- Cd12Ge17B8O58 (P-4): BLYP atomic volume 11.9 Å^3/atom; vs experiment: volume = 11.02 Å³/atom (293 K, diffraction)
- cotunnite-type BaI2: LDA atomic volume 38.5 Å^3/atom; vs experiment: volume = 42.18 Å³/atom (diffraction)
- Na2SiO3 (Cmc2_1): r2SCAN cell length a 10.502 Å, b lattice parameter 6.057 Å, c 4.782 Å; vs experiment: a = 10.43, b = 6.02, c = 4.81 Å (diffraction, on the paper's own axes)
- CeRhAs (Pnma): OFR2 polycrystalline shear modulus G 33.7 GPa, E (polycrystalline average) 92.0 GPa, polycrystalline Poisson's ratio ν 0.366, c11 120 GPa, c12 62.9 GPa, c13 91.3 GPa